Calculated properties

Within r2SCAN, Al₅Ir₂Ca (No. 71) is found to have a cell volume per atom of 18.0 Å^3/atom.

Within r2SCAN, InSbO₃ (No. 160) is found to have a cell volume per atom of 15.8 Å^3/atom.

Within r2SCAN, Fe6Pd12Pt (R-3) is found to have a cell volume per atom of 14.3 Å^3/atom.

InBa₄Ge (No. 2) was studied in r2SCAN, where its cell volume per atom equals 43.8 Å^3/atom.

Within r2SCAN, MgZrPd2Cu2Al2 (P-4m2) is found to have a cell volume per atom of 15.3 Å^3/atom.

Within r2SCAN+rVV10, C15H8ClNO2 (P-1) is found to have a cell volume per atom of 10.0 Å^3/atom.

Within r2SCAN, YCuGa (P-6m2) is found to have a cell volume per atom of 19.2 Å^3/atom.

Within r2SCAN, MnNi6Al (P4/mmm) is found to have a cell volume per atom of 11.1 Å^3/atom.

Within r2SCAN, Zn₃Au₅La₄ (No. 6) is found to have a cell volume per atom of 23.2 Å^3/atom.

Within r2SCAN, Ru₆NiNb₅ (No. 71) is found to have a cell volume per atom of 15.3 Å^3/atom.

Within r2SCAN+U, CoSrPoO₅ (No. 15) is found to have a cell volume per atom of 14.8 Å^3/atom.

Within r2SCAN, Sn₂RhSr (No. 63) is found to have a cell volume per atom of 24.5 Å^3/atom.

Ir₂Ni₅Fe₂ (No. 12) was studied in r2SCAN, where its cell volume per atom equals 11.9 Å^3/atom.

SrAg3Zn2 (Cmcm) was studied in r2SCAN, where its cell volume per atom equals 20.9 Å^3/atom.

Al₈Ca₃ (No. 71) was studied in r2SCAN, where its cell volume per atom equals 22.5 Å^3/atom.

Within r2SCAN+rVV10, C₆H₈Cl₄N₄Pt (No. 15) is found to have a cell volume per atom of 12.6 Å^3/atom. When C6H8Cl4N4Pt (C2/c) is measured, the volume is 12.89 Å³/atom (120 K, diffraction).